DFT results

r2SCAN+rVV10 run on PbSc2RuO6 (R3), biaxial ε∥ = +2%, (0001) plane finished: max. atomic spin moment ms = 1.286 μ_B, strain-induced change in total energy = 7.927 meV per atom, average in-plane stress (σxx + σyy)/2 (tensile > 0) = 5.148 GPa
B3LYP run on CuCd2As2O8 (P-1) finished: max. atomic spin moment ms = 0.713 μ_B
r²SCAN run on MnPtO3 (R-3) finished: max. atomic spin moment ms = 4.182 μ_B
r²SCAN run on scheelite-type GdVO4 finished: max. atomic spin moment ms = 6.943 μ_B
v2-sregTM run on CuCrSe2 (R3m), at 5 GPa finished: max. atomic spin moment ms = 2.938 μ_B
TM run on Sr2CuPdCl8 (Fmmm) (remark: not the ground state) finished: max. atomic spin moment ms = 0.539 μ_B, energy of mixing ΔE_mix (reference states: SrCuCl4 and SrPdCl4, both in space group I4/mcm) = 0.050 meV per atom
r2SCAN0 run on MnO (Cmc2_1), biaxial ε∥ = -2%, (001) plane finished: max. atomic spin moment ms = 4.246 μ_B, strain-induced change in total energy = 4.823 meV per atom, average in-plane stress (σxx + σyy)/2 (tensile > 0) = -2.993 GPa; vs measured: unstrained MnO (Fm-3m): ordered moment = 4.79 μB (for Mn)
LDA run on TaCoSn (F-43m), same cell size and shape as VCoSn finished: max. atomic spin moment ms = 0.000 μ_B
PBEsol run on MnGa2Sn6 (P-62m) (remark: not the ground state) finished: max. atomic spin moment ms = 2.496 μ_B
MN15-L run on VSeBr (P2_1/m), at 6 GPa finished: max. atomic spin moment ms = 2.144 μ_B
HSE06 run on Cd3HgMn2Te6 (P3m1), same cell size and shape as Cd3HgZn2Te6 finished: max. atomic spin moment ms = 4.651 μ_B
r²SCAN run on barium monoferrite (BaFe2S4) finished: max. atomic spin moment ms = 3.243 μ_B
PBEsol run on CdNiC2O6 (R-3), biaxial ε∥ = +1%, (0001) plane finished: max. atomic spin moment ms = 1.599 μ_B, strain-induced change in total energy = 1.450 meV per atom, average in-plane stress (σxx + σyy)/2 (tensile > 0) = 2.316 GPa
HISS run on CsRb2MnO4 (I-4), same cell size and shape as CsRb2ReO4 finished: max. atomic spin moment ms = 1.685 μ_B
r²SCAN run on CaCdVO4 (Cm) finished: max. atomic spin moment ms = 0.858 μ_B
PBEsol run on Mn2GeS4 (I-42m) finished: max. atomic spin moment ms = 3.726 μ_B; vs measured: Mn2GeS4 (orthorhombic, Pnma): ordered moment = 4.7 μB (for Mn, 4.2 K)
optB86b-vdW run on NbMoSeTe3 (P3m1), +3% biaxial strain in the (0001) plane (remark: doubtful: a missing or small moment may come from starting with too little spin, or none) finished: max. atomic spin moment ms = 0.000 μ_B
r2SCAN+D3(BJ) run on VWSe3Te (P3m1), same cell size and shape as NbWSe3Te finished: max. atomic spin moment ms = 1.106 μ_B
TASK run on MgCr2SnO6 (R3) finished: max. atomic spin moment ms = 3.095 μ_B
PBEsol run on CuCrO2 (Cmcm) finished: max. atomic spin moment ms = 2.394 μ_B; vs measured: CuCrO2 (R-3m): ordered moment = 2.8 μB (single crystal, for Cr, 5 K, neutron diffraction)
r2SCAN0 run on Gd2In2Se5S (Cm) finished: max. atomic spin moment ms = 7.054 μ_B
revTPSS run on SrVF6 (R-3m), biaxial ε∥ = +1%, (11-20) plane finished: max. atomic spin moment ms = 0.921 μ_B
HSE06+SOC run on GdCuO2 (P6_3/mmc) finished: max. atomic spin moment ms = 6.793 μ_B, max. abs. orbital moment on a single atom = 0.012 μ_B
r2SCAN+SOC run on CoSnF6 (R-3) finished: max. atomic spin moment ms = 2.778 μ_B, max. abs. orbital moment on a single atom = 0.090 μ_B
PBEsol+U run on In2MnZnF6 (Fm-3m) finished: max. atomic spin moment ms = 4.535 μ_B
r²SCAN run on K2MoF5 (P4/mmm) (remark: not the ground state; doubtful: two programs disagree under PBEsol) finished: max. atomic spin moment ms = 1.927 μ_B
HSE06+D3(BJ) run on 1T-VS2 (P-3m1), +1.2% uniaxial strain along [11-20] finished: max. atomic spin moment ms = 1.141 μ_B, strain-induced change in total energy = 1.252 meV per atom, uniaxial stress (+ tensile, − compressive) = 1.945 GPa
r²SCAN run on La2FeAlO6 (I4/m), +3% equibiaxial strain in (001), other strain components zero (remark: not the ground state; doubtful: two programs disagree under PBEsol) finished: max. atomic spin moment ms = 4.039 μ_B, strain-induced change in total energy = 25.02 meV per atom
M06-SX run on BaMn2SbAs (I4mm) (remark: not the ground state) finished: max. atomic spin moment ms = 4.200 μ_B
LDA run on VTe2 (P-6m2) finished: max. atomic spin moment ms = 1.069 μ_B
mBEEF run on Sr2ScRuO6 (Fm-3m), same cell size and shape as Ba2ScRuO6 finished: max. atomic spin moment ms = 2.056 μ_B; vs measured: unstrained Sr2ScRuO6 (P21/c): ordered moment = 1.97 μB (for Ru, 3 K, neutron powder diffraction)
r2SCANh run on LiFeF4 (Cmmm), uniaxial strain ε = +0.8% along [100] finished: max. atomic spin moment ms = 4.195 μ_B, strain-induced change in total energy = 0.373 meV per atom, uniaxial stress (+ tensile, − compressive) = 1.373 GPa